Simulation summary

We ran HSE on Föppl-structure lithium peroxide (+1% biaxial strain in the (11-20) plane) and found that its theoretical smallest direct gap is 4.378 eV. When unstrained LiO (P63/mmc) is measured, the optical gap is 3.0 eV (powder, 295 K, UV/Vis diffuse reflectance).
We ran r²SCAN on Ba4ZnAu [No. 123] and found that its density is 5.212 g/cm³, its mean distance to the nearest neighbour is 3.475 Å, its lattice constant a is 5.678 Å, its lattice constant c is 8.020 Å and its mean distance from Ba to its 4 nearest neighbours is 3.476 Å.
We ran r²SCAN on YNbN2 [No. 166] and found that its volume is 12.3 Å³/atom.
We ran GGA-PBEsol on MgZn3S3Se [R3m] and found that its lowest optical phonon at the zone centre (negative if imaginary) is 80.14 cm⁻¹ and its lattice thermal conductivity along the c axis at 300 K is 14.16 W/(m K).
When AgFeO2 [I-42d] is calculated with HISS, the net magnetic moment is 0.00 μB/atom.
When Sc2LaCu [No. 99] is calculated with GGA-PBEsol, the bulk modulus is 55 GPa.
When cubic iron disulfide is calculated with PBEsol+DMFT, the theoretical band gap is 0.60 eV.
When HfTi3Ga2N2 [No. 156] is calculated with HSE, the density of states within about 0.2 eV of the Fermi level is 0.310 states/eV per atom.
We ran HSE on YLaCu [No. 63] and found that its lowest optical phonon at the zone centre (negative if imaginary) is 54.91 cm⁻¹.
We ran mBEEF on InAl3Sb4 [No. 215] (at 1 GPa) and found that its volume is 30.1 Å³/atom.
When ScSbSe [No. 129] (+4.5% uniaxial strain along [001], other dimensions held) is calculated with WC, the theoretical band gap is 0.00 eV.
When Ba2AlVO6 [No. 225] is calculated with N12, the static dielectric constant is 66.9.